Simulation summary

We ran r2SCAN meta-GGA on Ca₄O₁₀Ti₃ (Pbca) and found that its volume is 11.7 Å³/atom. When Cu₈Sn (I4/mmm) is calculated with r2SCAN meta-GGA, the volume is 12.6 Å³/atom. We ran r2SCAN meta-GGA on Mg₂Pt₂SbTe (P-4m2) and found that its volume is 21.1 Å³/atom. In the lab, RhIn (Pm-3m) shows a volume of 16.32 Å³/atom (diffraction). When CsCl-type RhIn (Pm-3m) is calculated with r2SCAN meta-GGA, the volume is 16.4 Å³/atom. When C₂CrRe₃ (P-6m2) (spin polarization neglected) is calculated with r2SCAN meta-GGA, the volume is 11.0 Å³/atom. When ZnRe2O8 (P-3m1) is calculated with r2SCAN meta-GGA, the volume is 16.3 Å³/atom. We ran r2SCAN meta-GGA on Li₃Mo₆NaSe₈ (R-3) and found that its volume is 19.4 Å³/atom. When As₇O₂₀P (P1) is calculated with r2SCAN meta-GGA, the volume is 11.2 Å³/atom.